Computed values

| crystal | symmetry | system | functional | remark | atomic volume [Å^3/atom] | experimental value |
|---|---|---|---|---|---|---|
| indium gallium aluminum phosphide In₂Ga₄AlP₇ | R3m | at 3 gigapascals | DFT-r2SCAN | - | 21 | - |
| GaB₂N₂P | Fmm2 | - | r²SCAN+rVV10 | - | 12 | - |
| BaGa2B2O7 | Cmcm | -3% biaxial strain in the (001) plane | DFT-HSE06 | - | 12 | unstrained BaGa2B2O7 (Cmcm): volume 12.36 Å³/atom (diffraction) |
| SrCa2WN4 | Pmn21 | - | DFT-PBEsol | - | 17 | SrCa2WN4 (Pbca): volume 16.82 Å³/atom (diffraction) |
| Nb₁₀Cr intermetallic | C2/m | - | MACE-MPA-0 (machine-learned potential) | - | 18 | - |
| L12 NbRu3 | Pm-3m | - | DFT-r2SCAN | - | 15 | - |
| Ta5Ni | Cmmm | - | EAM (force field) | - | 17 | - |
| C16H11ClO | P1 | +0.5% biaxial strain in the (001) plane | PET-MAD-S 1.6+D3(BJ) (machine-learned potential) | - | 10 | unstrained C16H11ClO (P1): volume 10.22 Å³/atom (100 K, diffraction) |
| TlPbGeO3F | P-6m2 | - | PET-OMAD-S (machine-learned potential) | - | 20 | - |
| lutetium rubidium oxide LuRbO₂ | R-3m | - | DFT-r2SCAN | - | 19 | volume 15.98 Å³/atom (diffraction) |
| Fe2CoPd9 | P4/mmm | - | SevenNet-l3i5 (machine-learned potential) | - | 15 | - |
| Ti2CuAl4 | R-3m | - | DFT-PBEsol | - | 15 | - |
| C₁₆H₄Cl₄N₄ | P-1 | at 4 gigapascals | MACE-MPA-0+D3(BJ) (machine-learned potential) | doubtful: it relaxed to a cell whose proportions differ from the given one's by over 8% | 11 | C16H4Cl4N4 (P-1) at ambient pressure: volume 12.89 Å³/atom (296 K, diffraction) |
| yttrium niobium oxide Y₆NbO₁₂ | R-3 | - | DFT-PBEsol | - | 13 | - |
| Cs₄Ca₄AsPSb₂ | Aem2 | at 1.5 gigapascals | PET-OMAD-S (machine-learned potential) | - | 36 | - |
| C4Cl3CoO4Ge | R3 | at 1 GPa | r²SCAN+rVV10 | - | 17 | - |
| zirconium aluminum oxide Zr₂AlO | P6₃/mmc | - | MACE-MPA-0 (machine-learned potential) | doubtful: it relaxed to a cell whose proportions differ from the given one's by over 8% | 16 | - |
| V₃CAs | Cmcm | - | DFT-r2SCAN | - | 12 | volume 12.21 Å³/atom (diffraction) |
| RaCrS2 | P4/nmm | +4.5% biaxial strain in the (001) plane | DFT-r2SCAN | - | 27 | - |
| Mg₃ZnGe₂Si₂O₁₂ | P1 | - | DFT-PBEsol | - | 11 | - |
| ZnPd₂In intermetallic | Fm-3m | - | DFT-r2SCAN | - | 16 | - |
| lutetium bismuth oxide Lu₂BiO₂ | I4/mmm | - | PET-OMat-S (machine-learned potential) | - | 19 | - |
| half-Heusler TiPtSn | - | - | DFT-PBEsol | - | 19 | volume 19.48 Å³/atom (diffraction) |
| C4HAs5 | P21/c | - | PET-OMAD-S+D3(BJ) (machine-learned potential) | - | 15 | - |
| barium nickel oxide Ba₂NiO₄ | Fd-3m | - | DFT-r2SCAN | - | 17 | - |
| Co2CuIn2 | I4/mmm | -2.4% uniaxial strain along [100] | PET-OMat-S (machine-learned potential) | - | 15 | - |
| Mo₄Al₃ intermetallic | Fmmm | - | HISS | - | 15 | - |
| zirconium indium nitride Zr₃InN | Pm-3m | uniaxial strain ε = -1% along [001] | BEEF-vdW | - | 19 | - |
| cadmium mercury zinc oxide CdHg₂ZnO₄ | Cmmm | - | DFT (LDA) | - | 12 | - |
| WRu₄ intermetallic | I4/m | - | r²SCAN+rVV10 | - | 14 | - |
| SnGeSi4C4 | Cm | -2.4% biaxial strain in the (010) plane | PET-OMAD-S (machine-learned potential) | - | 13 | - |
| CaLa₂CoBi intermetallic | Imma | -0.5% (001) biaxial strain | SevenNet-l3i5 (machine-learned potential) | - | 31 | - |